Within DFT (r2SCAN), B2PSb (R3m) (+1.5% biaxial strain in the (0001) plane) (remark: without LO-TO splitting) is found to have a highest phonon wavenumber at q = 0 (without LO–TO splitting) of 757 cm⁻¹. Within DFT (r2SCAN), O8PbSnSr4 (#12) (on the lattice of Sr4TiSnO8) (remark: without LO-TO splitting) is found to have a highest phonon wavenumber at q = 0 (without LO–TO splitting) of 866 cm⁻¹. Cd3HgTe4 (R3m) was studied in DFT (r2SCAN) (remark: without LO-TO splitting), where its highest phonon wavenumber at q = 0 (without LO–TO splitting) equals 154 cm⁻¹. Within PET-MAD-S 1.6+D3(BJ) (machine-learned potential), Sc2H2FBr3 (P3m1) (remark: without LO-TO splitting) is found to have a highest phonon wavenumber at q = 0 (without LO–TO splitting) of 1195 cm⁻¹. Within DFT (r2SCAN), CdPdRhSc (#216) (remark: without LO-TO splitting) is found to have a highest phonon wavenumber at q = 0 (without LO–TO splitting) of 211 cm⁻¹. Within DFT (LDA), SSeSn (#10) (remark: without LO-TO splitting) is found to have a highest phonon wavenumber at q = 0 (without LO–TO splitting) of 306 cm⁻¹. Mg2BN2Br (C2/c) was studied in B3LYP (remark: without LO-TO splitting), where its highest phonon wavenumber at q = 0 (without LO–TO splitting) equals 1738 cm⁻¹. orthorhombic CsPbBr3 (Pnma) (+0.8% uniaxial strain along [010]) was studied in DFT (r2SCAN) (remark: without LO-TO splitting), where its highest phonon wavenumber at q = 0 (without LO–TO splitting) equals 148 cm⁻¹. S2SeTeZn4 (#8) (+1.2% uniaxial strain along [100]) was studied in DFT (r2SCAN) (remark: without LO-TO splitting), where its highest phonon wavenumber at q = 0 (without LO–TO splitting) equals 294 cm⁻¹. Within DFT-PBEsol, ordered AlP0.4As0.6 (#119) (remark: without LO-TO splitting) is found to have a highest phonon wavenumber at q = 0 (without LO–TO splitting) of 440 cm⁻¹. Measurements on BeSe (F-43m) find a highest zone-centre phonon of 501 cm⁻¹ (film, Raman scattering). BeSe (P42/mnm) (+2% uniaxial strain along [001], other dimensions held) was studied in DFT-PBEsol (remark: without LO-TO splitting), where its highest phonon wavenumber at q = 0 (without LO–TO splitting) equals 552 cm⁻¹. Within rVV10, 1T-Se2Sn (#164) (+4.5% uniaxial strain along [11-20], other dimensions held) (remark: without LO-TO splitting) is found to have a highest phonon wavenumber at q = 0 (without LO–TO splitting) of 211 cm⁻¹.